AK13 run on Sr2MgSb2 (Cmc21) finished: average ε∞ = 7.265, polarization-averaged long-wavelength refractive index = 2.695
N12 run on HfSn₂O₆ (No. 162), +2.4% uniaxial strain along [0001] finished: lowest optical-branch frequency at the BZ center (negative for an imaginary mode) = 105.5 cm-1, average ε∞ = 4.364, polarization-averaged long-wavelength refractive index = 2.089, birefringence Δn (ne − no) = -0.040
PBEsol run on FeCo2Sb (I4/mmm), -1.5% biaxial strain in the (001) plane, other dimensions held finished: lowest optical-branch frequency at the BZ center (negative for an imaginary mode) = 154.2 cm-1
PBEsol run on AlNbO₄ (No. 65) finished: directionally averaged hole effective mass (harmonic mean) = 1.650 m0, G_VRH = 118.7 GPa, VRH Young's modulus = 301.9 GPa, ν_VRH = 0.272, isotropic aggregate VP = 8.762 km/s
LDA run on zinc-blende HgSe finished: average volume per atom = 28.0 Å³/atom [measured: volume = 28.07 Å³/atom (diffraction)]
PBEsol+SOC run on La₂MnO₄ (No. 139) (remark: not the ground state) finished: density of states within about 0.2 eV of the Fermi energy = 0.378 states/eV per atom, max. atomic spin moment ms = 3.716 μ_B, maximum absolute local orbital moment = 0.015 μ_B
PBEsol run on HfPtNiZn (No. 44) finished: density of states within about 0.4 eV of the Fermi energy = 0.589 states/eV per atom
LDA run on BaScSiF (P4/nmm), -0.75% biaxial strain in the (100) plane finished: theoretical smallest valence-to-conduction band gap at the same k-point = 0.419 eV
PBEsol run on GaPS2Se2 (C2) finished: heat of formation = -0.35 eV/atom
r2SCAN run on Zr₂AgAuZn₂ (No. 187) finished: density of states within about 0.2 eV of the Fermi energy = 0.548 states/eV per atom
vdW-DF-cx run on CaF2-type PtAl₂, +3.38% shear strain between [001] and [110] (remark: without LO-TO splitting) finished: highest optical phonon frequency at Γ = 300 cm-1
optB88-vdW run on Cu2P (Fm-3m) finished: average volume per atom = 14.2 Å³/atom
optB88-vdW run on Ag₄Al₄S₅O₃ (No. 1) finished: electron band mass = 0.27 m0
HSE06+D3(BJ) run on PtTeS (No. 156) finished: average volume per atom = 19.4 Å³/atom
HSE06 run on CrCl₃ (No. 167) finished: theoretical energy band gap = 2.94 eV [measured: CrCl3 (monoclinic layered, C2/m): optical gap = 3.1 eV (optical transmission)]
HSE06 run on TiRh₃ (No. 221), +3% uniaxial strain along [001] finished: theoretical energy band gap = 0.00 eV [measured: unstrained TiRh3 (Pm-3m): band gap = 0 eV (a metal, no gap)]
PBEsol run on Mo3WN2 (Pmm2), +2% uniaxial strain along [001] finished: lowest optical-branch frequency at the BZ center (negative for an imaginary mode) = 131.5 cm-1
PBEsol on HSE06 bands + spin-orbit coupling run on KAlPH (No. 186) finished: isotropic average of the electron mobility at T = 300 K = 89.03 cm²/(V s), electron mobility (⊥ c, 300 K) = 115.8 cm²/(V s), electron mobility μe in the c direction at 300 K = 35.46 cm²/(V s), hole mobility at 300 K averaged over x, y and z = 17.88 cm²/(V s), hole drift mobility μp (⊥ c, T = 300 K) = 26.55 cm²/(V s), out-of-plane (c-axis) hole mobility at 300 K = 0.522 cm²/(V s)
PBEsol run on ZrGe (No. 225) finished: average volume per atom = 19.8 Å³/atom
PBEsol run on ordered Ga₀.₄Al₀.₆P₀.₈As₀.₂ (No. 44) (remark: without LO-TO splitting) finished: highest optical phonon frequency at Γ = 457 cm-1
HSE06 run on YSc₂In₃S₆ (No. 12), on the lattice of YSc2In3Se6 finished: theoretical smallest valence-to-conduction band gap at the same k-point = 1.860 eV
mBJ run on MgCd₂Zn₃Se₆ (No. 156) finished: electron band mass = 0.20 m0
PET-OMat-S (machine-learned potential) run on Nb₂WCN₂ (No. 38) finished: lowest optical-branch frequency at the BZ center (negative for an imaginary mode) = 154.1 cm-1
PBEsol run on alpha-CaF₂, +3% biaxial strain in the (110) plane (remark: without LO-TO splitting) finished: highest optical phonon frequency at Γ = 314 cm-1 [measured: unstrained CaF2 (fluorite, Fm-3m): highest zone-centre phonon = 323 cm⁻¹ (single crystal, 300 K, Raman spectroscopy)]